When LiAgNiTe2 (space group C2/m) is calculated with GGA-PBE (remark: doubtful: it includes the strain energy of another functional's geometry), the ΔH_f is -0.06 eV/atom.
We ran DFT-LDA on MnP-type PtGe and found that its electronic density of states near the Fermi level (within about 0.2 eV) is 0.246 states/eV per atom.
We ran SevenNet-0+D3(BJ) (machine-learned potential) on CdI2-type SnSe2 and found that its volume per atom is 24.9 A^3/atom. Measurements on SnSe2 (P-3m1) find a volume of 25.73 Å³/atom (diffraction).
We ran r²SCAN on B2 AuCd (space group Pm-3m) (ε_biax = +1% in the (110) plane, all other strains zero) and found that its average nearest-neighbor distance ⟨d_NN⟩ is 2.918 Å, its shortest bond length from Au to its first coordination sphere is 2.918 Å and its longest Au bond length in the first coordination shell is 2.937 Å.
We ran r²SCAN on ZrSn2PtSe8 (space group C2/m) and found that its volume per atom is 26.2 A^3/atom.
We ran PW91 on AgInGa2C2 (space group P-3m1) (under an applied pressure of 3 GPa) and found that its calculated energy gap is 0.00 eV.
When CrTiCN (space group Cm) ((001)-plane biaxial strain: -1.2%) is calculated with DFT-LDA, the electronic density of states near the Fermi level (within about 0.4 eV) is 0.566 states/eV per atom and the largest single-site spin moment (m_max) is 1.266 μ_B.
We ran GGA-PBEsol on Ge2SiN4 (space group I-42d) and found that its calculated energy gap is 2.48 eV.